First-principles data

ordered Mn3Ge0.5Si0.5 (P4/mmm, No. 123) by PET-OMat-S (machine-learned potential) (remark: not the ground state) => bulk modulus B_0 143 GPa
K2TaVO6 (P4/mmm, No. 123), at a pressure of 10 GPa by SevenNet-0 (machine-learned potential) => volume 11.8 Å³ per atom
WCrGe2Si2 (Amm2, No. 38), biaxially strained by +3% in the (001) plane by PBE => energy difference ΔE with respect to the unstrained lattice 28.76 meV/atom, mean in-plane normal stress in the tension-positive convention 10.62 GPa
FeCo3 (P4/mmm, No. 123), biaxially strained by +2% in the (100) plane by PW91 => net magnetization 1.90 μ_B/atom
ordered In0.5Ga0.25Al0.25P (R3m, No. 160), -1.2% uniaxial strain parallel to [11-20] by PET-MAD-S 1.6+D3(BJ) (machine-learned potential) => energy difference ΔE with respect to the unstrained lattice 1.006 meV/atom, uniaxial normal stress (compression negative) -1.201 GPa
ordered InP0.2As0.8 (Cm, No. 8) by LAK (remark: doubtful: it includes the strain energy of another functional's geometry) => E_f -0.46 eV/atom
SnSi5 (Imm2, No. 44), biaxially strained by -1% in the (001) plane by PBEsol => softest optical mode frequency at q = 0 (negative if unstable) 80.97 cm-1
GeS, two-dimensional structure, at the lattice parameters of GeSe by HSE06@PBE => ionization energy 5.71 eV
CdPtCl6 (R-3m, No. 166) by PBE (remark: doubtful: it includes the strain energy of another functional's geometry) => E_f -0.73 eV/atom
In2GaP3 (P3m1, No. 156) by PBEsol => E_f -0.25 eV/atom
ordered Sn0.2Si0.8C (P3m1, No. 156), uniaxially strained by +4.5% along [11-20], zero transverse strain by PBEsol => softest optical mode frequency at q = 0 (negative if unstable) 99.26 cm-1, orientationally averaged electronic relative permittivity ε_r,∞ 7.855, n_∞ (orientational average) 2.803
Cs2CuInI6 (Fm-3m, No. 225), at a pressure of 1 GPa by PBE => volume 39.1 Å³ per atom
ordered Zr0.5Ti0.5O2 (I-4m2, No. 119), +1.5% uniaxial strain parallel to [001] by GW (G₀W₀@PBEsol) => calculated E_gap 3.88 eV; vs lab value: unstrained Zr0.5Ti0.5O2 (alloy, Pbcn): band gap 3.65 eV (diffuse reflectance at room temperature)
Sn2WMoSe8 (Imm2), -2.4% uniaxial strain along [001] by rev-vdW-DF2 => DOS within ~0.4 eV of E_F 0.350 states/eV per atom, energy difference ΔE with respect to the unstrained lattice 4.445 meV/atom, uniaxial normal stress (compression negative) -2.354 GPa
V7Ni6B8 (P6/m, No. 175) by PBE => volume 9.4 Å³ per atom
CoTa2O6 (P42/mnm) by SCAN => highest spin moment of any atom 2.677 Bohr magnetons
ordered Si0.5Ge0.5 (Imm2, No. 44), biaxially strained by +1% in the (001) plane by PBE => volume 22.4 Å³ per atom
HfNb3N4 (C2/m, No. 12) by PBE => E_f -1.28 eV/atom
AlB3As4 (P-43m), -4.5% biaxial strain in the (001) plane, other dimensions held by GFN1-xTB (tight binding) => energy difference ΔE with respect to the unstrained lattice 62.61 meV/atom, mean in-plane normal stress in the tension-positive convention -16.42 GPa
Sc2PbHfO6 (R-3), at 3 GPa by PBEsol => hole eff. mass (directional harmonic avg.) 2.411 m_0
spinel CoFe2O4 (Fd-3m) by PBEsol (remark: doubtful: the run may have ended in a false, metastable or unconverged electronic or spin state) => volume 9.2 Å³ per atom
AuGaTe2 (Cmmm), P4/mmm order with 67% unlike pairs by PBE => volume 24.9 Å³ per atom
wurtzite InP (P63mc) by HSE03 => calculated E_g^dir 1.271 eV; vs lab value: InP (P63mc): band gap 1.42 eV (nanostructure, 300 K, photoluminescence)
ordered Sn1.5Ge0.5SiN4 (Pm, No. 6) by SevenNet-0 (machine-learned potential) => volume 13.9 Å³ per atom
ThO2 (Fm-3m), +1% biaxial strain in the (001) plane by PBEsol+D3(BJ)-ATM (remark: doubtful) => hole eff. mass (directional harmonic avg.) 1.191 m_0
ordered W0.5Mo0.5S3 (P4mm, No. 99) by r²SCAN => volume 30.1 Å³ per atom
kesterite-type MgCu2SnS4, +1.5% uniaxial strain parallel to [001] by PBE+D3(BJ) => electron band mass 0.13 m_0
HfVO4 (P21/c, No. 14) by PBE+U => highest spin moment of any atom 1.024 Bohr magnetons
CoPSe3 (R-3, No. 148), at a pressure of 2 GPa by rev-vdW-DF2 => volume 18.8 Å³ per atom
NiRu3Si8 (Pm-3m) by LDA => DOS within ~0.4 eV of E_F 0.463 states/eV per atom
body-centered tetragonal ZnO, biaxially strained by +1% in the (001) plane by PBE+D3(BJ) => calculated E_gap 0.70 eV; vs lab value: unstrained ZnO (phase not stated): band gap 3.37 eV (intrinsic ZnO)
Zn3P2 (Pn-3m, No. 224) by PBEsol => volume 17.7 Å³ per atom; vs lab value: Zn3P2 (P42/nmc): volume 18.59 Å³/atom (diffraction)